DFT results

- hexagonal close-packed yttrium, (0001) biaxial strain, ε = +1%: AM05 volume 32 Å³ per atom; vs measured: unstrained Y (P63/mmc): volume = 33.01 Å³/atom (diffraction)
- A15 GaNb₃ (space group Pm3̄n, No. 223): SevenNet-l3i5 (machine-learned potential) volume 18 Å³ per atom; vs measured: volume = 17.21 Å³/atom (diffraction)
- rock-salt YS (space group Fm-3m): r2SCAN volume 21 Å³ per atom; vs measured: volume = 20.65 Å³/atom (diffraction)
- tetragonal ordered Ge₀.₅Si₀.₅O₂ (space group I4̄, No. 82): rigid-ion Morse (force field) (remark: doubtful) volume 19 Å³ per atom
- CaMgS2 (space group P4/mmm): PBEsol volume 20 Å³ per atom
- InGaN2 (space group P-4m2), -1% biaxial strain in the (110) plane: PBE volume 14 Å³ per atom
- rock salt strontium selenide: r2SCAN volume 31 Å³ per atom; vs measured: volume = 30.23 Å³/atom (diffraction)
- D022 NbAl3 (space group I4/mmm): WC volume 16 Å³ per atom
- Lu (space group P63/mmc): r2SCAN volume 29 Å³ per atom; vs measured: volume = 29.50 Å³/atom (diffraction)
- wurtzite boron phosphide (space group P6₃mc, No. 186): PBEsol volume 12 Å³ per atom; vs measured: BP (F-43m): volume = 11.68 Å³/atom (diffraction)
- hexagonal C₂HfNb (space group P6̄m2, No. 187): PBEsol volume 12 Å³ per atom
- cubic ordered Sr₀.₂₅Ca₀.₇₅Te (space group Pm3̄m, No. 221): PET-OMAD-S (machine-learned potential) volume 32 Å³ per atom
- tetragonal Al₅CuMoW (space group P4/mmm, No. 123): MACE-MPA-0 (machine-learned potential) volume 14 Å³ per atom
- rhombohedral diyttrium carbide (space group R3̄m, No. 166), (0001) biaxial strain, ε = -3%: PBE volume 22 Å³ per atom; vs measured: unstrained Y2C (R-3m): volume = 22.71 Å³/atom (diffraction)
- tetragonal Cs₂HgO₂ (space group I4/mmm, No. 139): PET-OMat-S (machine-learned potential) volume 30 Å³ per atom; vs measured: volume = 27.46 Å³/atom (diffraction)
- CoNiSi4 (space group R-3m): PET-OMat-S (machine-learned potential) volume 13 Å³ per atom